Formula	Symmetry	System	Method	Remark	Result	expt.
cubic MgIn<sub>7</sub>	Fm-3m	-	HSE06	doubtful	density of electronic states g(E) within roughly 0.2 eV on either side of the Fermi level 0.460 states/eV per atom	-
Y5Ge2O12	C2/m	-	PBEsol	-	atomic volume 12.5 Å3/atom	-
MoO3	Cmcm	-	BEEF-vdW	doubtful: it relaxed to a cell whose proportions differ from the given one's by over 8%	atomic volume 14.1 Å3/atom	MoO3 (Pnma): volume 12.69 Å³/atom (diffraction)
tetragonal EuAgTeF	P4/nmm	uniaxial strain ∥ [110]: -3%	HSE06	-	largest local magnetic moment (spin contribution) 6.721 Bohr magnetons	-
hexagonal CrIr<sub>3</sub>	P6<sub>3</sub>/mmc	uniaxial strain ∥ [0001]: +2.25%	PBEsol	-	average Poisson strain -0.473 %	-
TiVS4	P-3m1	-	r²SCAN+D3(BJ)-ATM	-	magnetization M 0.17 Bohr magnetons per atom	-
K2MgCl2Br2	I4/mmm	-	PET-OMat-S (machine-learned potential)	-	lowest optical phonon frequency at Γ (imaginary shown as negative) 53.75 cm⁻¹	-
rhombohedral HfTiCSi	R3m	-	r²SCAN	-	unit-cell parameter a 3.183 Å; cell parameter along the c axis 19.57 Å; mass density 7.729 g cm⁻³; average nearest-neighbor distance 2.316 Å	-
LaPtPO	P4/nmm	-	LDA (VWN)	-	density of electronic states g(E) within roughly 0.2 eV on either side of the Fermi level 0.351 states/eV per atom	-
Ta7Cr6	R-3m	-	MACE-MPA-0 (machine-learned potential)	-	heat of formation -0.03 eV/atom	-
Zn2SnAs3	Cm	Cm order	N12	-	density of electronic states g(E) within roughly 0.4 eV on either side of the Fermi level 0.393 states/eV per atom	-
Sr2TeSe2	I4/mmm	-	PBEsol	-	atomic volume 29.7 Å3/atom	-
tetragonal MoPd<sub>8</sub>	I4/mmm	-	LDA	doubtful: the average over energy may be far from the value at the Fermi level itself, and can even change the other way	density of electronic states g(E) within roughly 0.2 eV on either side of the Fermi level 0.895 states/eV per atom	-
Sn2TiS2Se4	P-3m1	-	optPBE-vdW	doubtful: the gap is so narrow that the bands may be crossed or inverted	theoretical E<sub>g</sub>^dir 0.182 eV	-
monoclinic AuAg<sub>2</sub>Se<sub>2</sub>	C2/m	-	r²SCAN	-	heat of formation -0.07 eV/atom	-
SnTe2	I4/mcm	-	WC	doubtful: it includes the strain energy of another functional's geometry	heat of formation -0.12 eV/atom	-
tetragonal InSc<sub>4</sub>N<sub>5</sub>	I4/m	biaxially strained by -0.75% in the (001) plane	r²SCAN	-	unit-cell parameter a 7.134 Å; cell parameter along the c axis 4.559 Å; mass density 5.221 g cm⁻³; average nearest-neighbor distance 2.204 Å; d<sub>min</sub>(In–first shell) 2.279 Å; largest In–ligand distance in the first coordination shell 2.325 Å	-
palmierite-type strontium orthovanadate	-	biaxially strained by +3% in the (0001) plane	LDA	-	theoretical E<sub>g</sub>^dir 3.797 eV	unstrained Sr3V2O8 (R-3m): band gap 3.45 eV (powder, 295 K, UV-visible diffuse reflectance)
orthorhombic Hg<sub>3</sub>ZnSe<sub>4</sub>	Amm2	biaxially strained by +1% in the (100) plane	Stillinger-Weber (force field)	-	atomic volume 27.0 Å3/atom	-
stibnite Sb2S3	Pnma	+1.5% shear strain between [001] and [010]	r²SCAN+rVV10	-	electron band mass 0.40 m_e	-
tetragonal AgFeRh<sub>4</sub>Al<sub>2</sub>	P4/mmm	-	r²SCAN	-	mass density 9.415 g cm⁻³; average nearest-neighbor distance 2.597 Å; unit-cell parameter a 4.239 Å; cell parameter along the c axis 6.177 Å; average nearest-neighbor distance at the 8-coordinate Ag site 2.677 Å	-
orthorhombic HfRhP	Pnma	-	r²SCAN+SOC	doubtful: it includes the strain energy of another functional's geometry	heat of formation -1.32 eV/atom	-
CdPb4Se5	I4/mmm	+2% biaxial strain in the (110) plane	HSE06	-	(110) out-of-plane strain -0.283 %	-
Ag2CdSnTeS2Se	Cm	+2.4% uniaxial strain along [010], other dimensions held	HSE06	-	theoretical E<sub>g</sub>^dir 0.800 eV; E(ε) − E(0) 3.147 meV per atom; uniaxial stress (tension positive) 1.621 GPa	-